Simulation summary

MgZnS2 (space group P-4m2), temperature: 300 | Boltzmann equation in PET-MAD, on a structure that the potential relaxed and DFT didn't | direction-averaged lattice thermal conductivity at room temperature from the phonon BTE with a machine-learning interatomic potential 20.62 W/m-K | κ$_L$ along the highest-κ$_L$ direction (BTE, MLIP, 300 K) 22.37 W/m-K | smallest eigenvalue of κ$_{lat}$ (ML potential, phonon BTE, T = 300 K) 17.12 W/m-K | lattice thermal conductivity anisotropy ratio κ$_{max}$/κ$_{min}$ at room temperature (BTE, machine-learned potential) 1.31 | directionally averaged lattice thermal conductivity κ$_L$ of the isotopically pure crystal at room temperature from the phonon BTE with an ML potential 21.86 W/m-K | average phonon linewidth as a percentage of frequency at room temperature from a BTE calculation with a machine learning potential (MLP) 0.83 %
tetragonal ordered Cd$_{0.5}$Zn$_{0.5}$Sb$_2$ (space group P4$_1$, No. 76), temperature: 600, bands: hse06, doping: 19 | Boltzmann transport at a constant relaxation time (r²SCAN's bands fitted to HSE06's, with spin-orbit coupling) | S (n$_e$ = 10¹⁹ cm⁻³, T = 600 K, constant τ) -408 μV/K | electron conductivity effective mass at 600 K and a carrier concentration of 10¹⁹ cm⁻³ 0.47 m_e | n-type complexity factor N$_v$*K* at 600 K and n = 10¹⁹ cm⁻³ 4.0 | peak thermoelectric power factor (PF) for electrons at 600 K with a constant relaxation time of 10 fs 32.5 μW/(cm K²) | doping-optimised n-type power factor along the most favourable axis at 600 K for a 10 fs scattering time 44.0 μW/(cm K²) | n-type PF_best/PF_worst at 600 K and the optimal doping for the best axis 4.4
tetragonal ordered Ge$_{0.5}$Si$_{0.5}$S$_2$ (space group I$\bar{4}$, No. 82), wavelength: 248, thickness: 2000, diameter: 50, bias: 3, gap: HSE06, bands: semilocal | AMSET (on r²SCAN's bands) | electron mobility in the photodiode 22.6 cm² V⁻¹ s⁻¹ | μ$_h$ (photodiode) 12.4 cm² V⁻¹ s⁻¹
cubic KRuO$_3$ (space group Pm$\bar{3}$m, No. 221), temperature: 300 | Boltzmann equation in r²SCAN | mean ratio of phonon line width to phonon frequency at room temperature (DFT-BTE, r2SCAN) 2.03 % | Wigner coherence term as a fraction of the total lattice thermal conductivity at room temperature (r2SCAN, Boltzmann transport) 3.21 %
hexagonal NaTaSe$_2$ (space group P6$_3$/mmc, No. 194), temperature: 300, bands: hse06, carriers: holes, doping: 19 | strained cells' levels (r²SCAN, without spin-orbit coupling) | valence-band deformation potential 2.5 eV
Na4CdTl3 (space group P-4m2) | DFT (r2SCAN) | root mean square Fermi velocity 7.02 10⁵ m/s | plasma frequency along the a axis 3.64 eV | intraband plasma frequency for b-axis polarisation 3.64 eV | c-axis plasma energy ħω_p 3.32 eV
orthorhombic In$_5$As$_3$S$_3$ (space group Pmm2, No. 25) | r²SCAN+rVV10 | modulus of rigidity 15 GPa | modulus of elasticity 39 GPa
trigonal In$_4$AsSe (space group P$\bar{3}$m1, No. 164), spin-orbit: if heavy | phonons alone in r²SCAN, at 300 K | intrinsic (phonon-limited) resistivity ρ$_e$-ph at room temperature (r²SCAN plus SOC correction, if any) 26.66 uOhm cm | r2SCAN electron mean free path at room temperature, including any spin-orbit correction 8.7 nm
tetragonal ordered Mg$_{0.5}$Zn$_{0.5}$SiAs$_2$ (space group I$\bar{4}$, No. 82) | DFT (r2SCAN) | mass density 4.12 g cm⁻³ | decomposition energy (negative if stable) 14 meV per atom | cohesive energy of the solid 3.34 eV/atom
tetragonal LiHg$_2$GaSe$_4$ (space group I$\bar{4}$2m, No. 121), temperature: 300 | r²SCAN+rVV10 | lattice thermal conductivity along the most conductive direction at room temperature (BTE, r2SCAN) 0.64 W/m-K | average LTC at room temperature excluding isotope scattering, from r2SCAN Boltzmann transport calculations 0.59 W/m-K | Γ$_{4ph}$/Γ$_{total}$ of heat-carrying phonons at room temperature (r2SCAN, BTE) 38.8 % | phonon MFP at 50% of cumulative κ$_L$ at room temperature from the Boltzmann transport equation with r2SCAN 4.9 nm | phononic thermal conductivity κ$_{ph}$ parallel to the crystallographic a axis at room temperature from the BTE at the r2SCAN level 0.64 W/m-K | BTE-calculated b-direction phonon thermal conductivity κ$_{ph}$ at room temperature in r2SCAN 0.64 W/m-K
orthorhombic BePt$_2$O$_5$ (space group Cmcm, No. 63) | hybrid DFT (HSE06) | ΔE$_f$ -1.0 eV/atom
tetragonal HfGeTe (space group P4/nmm, No. 129) | r²SCAN+rVV10 | atomic volume 21 Å³ per atom; vs expt.: volume 21.22 Å³/atom (diffraction)